compound; space group; case; method; remark; result; experimental value
CrAlS3; Cmc21; -; r2SCAN+rVV10; -; electron effective mass 1.01 m_e; -
wurtzite gallium nitride; P63mc, #186; uniaxially strained by -1.2% along [1-100]; r2SCAN meta-GGA; -; mean transverse strain 0.303 %; -
Cd3 S1 Se2; Imm2, #44; -; GGA-PBEsol; without LO-TO splitting; highest zone-center phonon 269 cm-1; -
Ga2 Sn1 Te1; I-42d, #122; -; GGA-PBEsol; without LO-TO splitting; highest zone-center phonon 235 cm-1; -
Mg1 Pt2 Sc1 Y1; I-4m2, #119; -; HSE06 hybrid DFT; -; lowest optical phonon at the zone centre (negative if imaginary) 62.14 cm⁻¹; -
Cd1 S3 Te1 Zn3; P3m1, #156; -; MACE-MPA-0 (machine-learned potential); -; lowest optical phonon at the zone centre (negative if imaginary) 33.26 cm⁻¹; -
CoC2N2S2; C2/m; at 2 GPa; optB88-vdW+U; -; magnetic moment 0.43 μB/atom; -
Mo2 N2 Ti1 V1; Imm2, #44; -; r2SCAN meta-GGA; -; "electron-phonon coupling constant λ 0.524; electrons' mean free path at 300 K 3.876 nm"; -
Sc4Zn3CdSn4; Imm2; -; r2SCAN meta-GGA; -; formation energy -0.43 eV/atom; -
MgHg3Te4; Amm2; on the lattice of CdHg3Te4; BEEF-vdW; -; lowest optical phonon at the zone centre (negative if imaginary) 14.74 cm⁻¹; -
AlGaN2; P-4m2; 3 + 3 superlattice; GW (G0W0@HSE06); -; computed band gap 4.64 eV; -
ZrSSe; P21/m; -1.5% biaxial strain in the (100) plane; r2SCAN+D3(BJ); -; "energy relative to the unstrained cell 5.296 meV/atom; mean in-plane stress, positive in tension -2.386 GPa"; -
Ga4 Sb2 Se1 Sn1; I-42m, #121; -; GGA-PBEsol; -; "lowest optical phonon at the zone centre (negative if imaginary) 49.94 cm⁻¹; mean lattice thermal conductivity at 300 K 9.596 W/(m K); lattice thermal conductivity across the c axis at 300 K 10.08 W/(m K); lattice thermal conductivity along the c axis at 300 K 8.632 W/(m K); mean lattice thermal conductivity at 300 K with a single isotope of each element 9.745 W/(m K)"; -
Y2GeC; R-3m; on the lattice of Y2SnC; optB86b-vdW; -; "density of states within about 0.2 eV of the Fermi level 0.304 states/eV per atom; mean Fermi velocity 5.760 10⁵ m/s"; -
KCdP; P-6m2; -; PBEsol+D3(BJ); -; hole mass (harmonic mean over directions) 0.196 m_e; -
Be1 Ge1 P2; I-42d, #122; -; r2SCAN meta-GGA; -; computed smallest direct gap 1.538 eV; -
Al1 Rh1; Cmmm, #65; -; BEEF-vdW; -; volume 13.6 Å³/atom; -
C3 Nb1 V1 W1; I4mm, #107; uniaxially strained by +1.5% along [100]; vdW-DF-C09; -; density of states within about 0.2 eV of the Fermi level 0.474 states/eV per atom; -
lanthanum dibromide; R3m, #160; ε_biax = +2.4% in the (0001) plane, all other strains zero; rVV10; without LO-TO splitting; highest zone-center phonon 167 cm-1; -
Cd2HgZnTe3S; Pmm2; -; GGA-PBEsol; -; "shear modulus (Hill average) 16.46 GPa; Young's modulus (Hill average) 44.12 GPa; highest zone-centre vibration of the computed cell 254.1 cm⁻¹; Poisson's ratio (Hill average) 0.341; longitudinal speed of sound in a polycrystal 3.290 km/s; transverse speed of sound in a polycrystal 1.618 km/s"; -
AgAlTe2; Pmn21; +0.8% biaxial strain in the (100) plane; PET-OMat-S (machine-learned potential); -; volume 32.2 Å³/atom; unstrained AgAlTe2 (I-42d): volume = 29.31 Å³/atom (diffraction)
Mg1 O2 Zn1; R3m, #160; ε_biax = +3.6% in the (10-10) plane, all other strains zero; MS-B86bl; -; "energy relative to the unstrained cell 27.51 meV/atom; mean in-plane stress, positive in tension 8.751 GPa"; -
Pb4Se3Te; R3m; -; BEEF-vdW; -; volume 42.3 Å³/atom; -
Al1 As2 Ga2 In1 Sb2; Cm, #8; uniaxially strained by -2% along [001]; HSE06 hybrid DFT; -; volume 27.0 Å³/atom; -
N1 Sc1 Zr1; P-6m2, #187; -1.5% (11-20) biaxial strain; GGA-PBEsol; -; volume 15.1 Å³/atom; -
Al1 H6 K2 Li1; Fm-3m, #225; at p = 4.5 GPa; LMBJ; -; computed band gap 5.28 eV; -
Heusler NbCo2Al; Fm-3m, #225; -; WC; -; magnetic moment 0.47 μB/atom; saturation moment per atom = 0.338 μB (L2_1)
As2 Ba1 Cu2; P4/nmm, #129; -; HSE06 hybrid DFT; -; computed band gap 0.00 eV; -
Mg6 S1 Se2 Te3; Pm, #6; -; r2SCAN+rVV10; -; formation energy -1.25 eV/atom; -
Ce2 N2 S1; P-3m1, #164; -; HSE06 hybrid DFT; without LO-TO splitting; highest zone-center phonon 516 cm-1; -
Mo1 Pt1 Ru1 W1; Ama2, #40; -; SevenNet-0 (machine-learned potential); -; lowest optical phonon at the zone centre (negative if imaginary) 51.15 cm⁻¹; -
Al8P5Sb3; Pm; +2.25% biaxial strain in the (010) plane, other dimensions held; MS-B86bl; -; computed smallest direct gap 0.857 eV; -